DFT results

With PET-OMAD-S (machine-learned potential), we obtain for the (110) surface of Y4PtIn3 in P4/mmm (12.5 Å film) a surface energy per unit area of 0.90 J m⁻².

Calculations on the (10-10) surface of Ba2CuZn in P63/mmc (11.5 Å film) with r2SCAN yield a mean nearest-neighbour distance of 2.917 Å, a separation of the film's two opposite outermost atomic planes of 10.20 Å and a shortest interatomic distance of 2.502 Å.

Calculations on a (010) slab of rubidium bisulfide (RbHS) in #11 (10.1 Å slab) with r²SCAN+D3(BJ) yield a surface energy per unit area of 0.28 J m⁻².

With LDA, we obtain for Ba₄AsBr₅(100) surface in #71 (7.3 Å slab) (remark: doubtful: it includes the strain energy of another functional's geometry) a surface energy per unit area of 0.58 J m⁻².

Calculations on ordered MoSSe₀.₅Te₀.₅ in #187 with r²SCAN+D3(BJ) yield an a-axis lattice constant of 3.286 Å and a lattice constant c of 25.99 Å.

Calculations on ordered SrTe₁.₅Se₀.₅ in #1 with r2SCAN yield a mass density of 5.021 g/cm3, a mean nearest-neighbour distance of 2.989 Å, a mean Se NN distance of 2.850 Å and a mean Te NN distance of 2.838 Å.

Calculations on Ag4TeS5 in I4/m with PBEsol yield an E_f of -0.03 eV/atom.

Calculations on Zr(Hf) in HfRhNiZn in #119 (1 in every 8 substituted) with BLYP (remark: doubtful: it includes the strain energy of another functional's geometry) yield a ΔE_sub of 0.11 eV.

Calculations on K₂LaO₆At in #225 with PBEsol yield a cell volume per atom of 16.2 Å³/atom.

With LDA, we obtain for Sc₂Ti₂Ge₂N(100) surface in #139 (4.0 Å slab) a WF of 3.44 eV.

In experiments on TaSe2 (P63/mmc), the volume is 21.67 Å³/atom (diffraction). With r²SCAN+D3(BJ), we obtain for TaSe2 in Cmcm a cell volume per atom of 22.3 Å³/atom.

Calculations on Ta₄TiV₃Fe₄ in #10 with PET-OMat-S (machine-learned potential) yield an E_f of -0.22 eV/atom.